Computed values

Al4 Co2 Cu1 Ni1 in Pmm2 / EAM (force field) (remark: without LO-TO splitting) / highest optical phonon frequency at Γ 338 cm⁻¹
As1 Au4 Bi2 P1 Sr4 in P3m1 / SevenNet-0 (machine-learned potential) (remark: doubtful) / average volume per atom 28.2 Å³/atom
Bi1 Fe1 O3 in P4mm, -1.2% uniaxial strain along [110] / r²SCAN+rVV10 / maximum site-projected spin moment 3.933 μ_B / E$_{strain}$ 1.281 meV/atom / applied uniaxial stress (σ > 0 for tension) -2.508 GPa [measured: unstrained Bi1 Fe1 O3 (rhombohedrally distorted perovskite, R3c): ordered moment = 4.11 μB (single crystal, for Fe)]
Al3 Co6 Mo1 Ta2 in P4/mmm / MACE-MPA-0 (machine-learned potential) / elastic modulus C$_{44}$ 92.30 GPa / Poisson's ratio (Hill) 0.321 / isotropic aggregate V$_P$ 5.872 km/s / isotropic aggregate V$_S$ 3.014 km/s / Debye temperature from elastic constants 430.0 K
C$_8$H$_{24}$Al$_2$N$_2$ in P2$_1$/c / HSE06+D3 (remark: doubtful: two programs disagree under rVV10) / a-axis lattice constant 7.124 angstrom / lattice constant b 12.80 angstrom / unit-cell edge length c 6.966 angstrom [measured: a = 7.402, b = 12.966, c = 7.288 Å (293 K, X-ray powder diffraction, on the paper's own axes)]
WCoPt2 in I4/mmm, spins alternating (101) planes / PBEsol / maximum site-projected spin moment 0.640 μ_B / E − E(FM start) 0.22 meV per Co atom
Cd3 Hg1 Se4 in R3m / BEEF-vdW / average volume per atom 30.9 Å³/atom
Bi1 Ge1 Sc1 Te4, nanosheet, +1.5% biaxial strain in its plane / LDA (remark: doubtful) / EA 5.13 eV
CI2Se4 in Pna21, on the lattice of CBr2Se4 / DD-r²SCANH / computed minimum direct band gap 2.297 eV
Ge1 Si5 in C222, +3% biaxial strain in the (001) plane / HSE06 / a-axis lattice constant 5.632 angstrom / lattice constant b 16.90 angstrom / unit-cell edge length c 5.348 angstrom / theoretical density 2.780 g/cm3 / average nearest-neighbor distance 2.391 angstrom / minimum distance from Ge to its nearest neighbors 2.422 angstrom
Mg1 Mn1 N1 Ni2 in P4/mmm / LAK / magnetic moment per atom 0.80 μ_B/atom
Al1 Cu1 Ir1 Zr1 in F$\bar{4}$3m / SCAN / reflectivity at 589 nm 43.20 % / real part of the complex refractive index at 589 nm 4.101 / imaginary part of the refractive index at 589 nm 1.692 / real part of the complex refractive index at 193 nm 1.969 / imaginary part of the refractive index at 193 nm 2.669
Cd4 S3 Se1 in Pm / r2SCAN / energy difference ΔE with respect to the Pmn21 ordered configuration 2.123 meV/atom
Fe1 Ni4 Pd2 Pt1 in Pm / MACE-MPA-0 (machine-learned potential) / isotropic aggregate V$_S$ 2.679 km/s / Debye temperature from elastic constants 380.5 K
Al1 Au1 Cu1 In1 Te4 in I$\bar{4}$, -1.6% biaxial strain in the (110) plane / PBEsol / average volume per atom 29.0 Å³/atom
Ga1 Ni8 in I4/mmm / AM05 / density of states N(E) averaged over approximately E$_F$ ± 0.2 eV 1.458 states/eV per atom / spin polarisation in the vicinity of the Fermi level -59.66 % / maximum site-projected spin moment 0.426 μ_B
Cd1 Mg1 Te2 in Amm2, +3% uniaxial strain along [010] / revM11 / computed energy gap 6.20 eV
Cd1 F4 Pb1 in C2/m, on the lattice of PbCuF4 / PBEsol / computed minimum direct band gap 3.667 eV
Ba1 Ga6 Pd1 in P4/mmm, -1% biaxial strain in the (001) plane / PBEsol / E$_{strain}$ 1.407 meV/atom / direction-averaged in-plane stress σ$_{ip}$ (positive for tension) -1.164 GPa
C1 Ge4 Si1 Sn4 in P1, -1% biaxial strain in the (001) plane / HSE06 / computed minimum direct band gap 0.548 eV
Au3 Mg4 Sn1 in R$\bar{3}$m / PBEsol / enthalpy of formation -0.47 eV/atom
SrMgZnF6 in P312, -0.5% biaxial strain in the (0001) plane / DSH / computed energy gap 11.88 eV
TaAl2 in P6422 / EAM (force field) / average volume per atom 17.4 Å³/atom
Al2 Fe1 Mn1 in P4/mmm / LDA / magnetic moment per atom 0.59 μ_B/atom [measured: Al2 Fe1 Mn1 (alloy, Pm-3m): saturation moment per atom = 0.4725 μB (5 K, vibrating sample magnetometry)]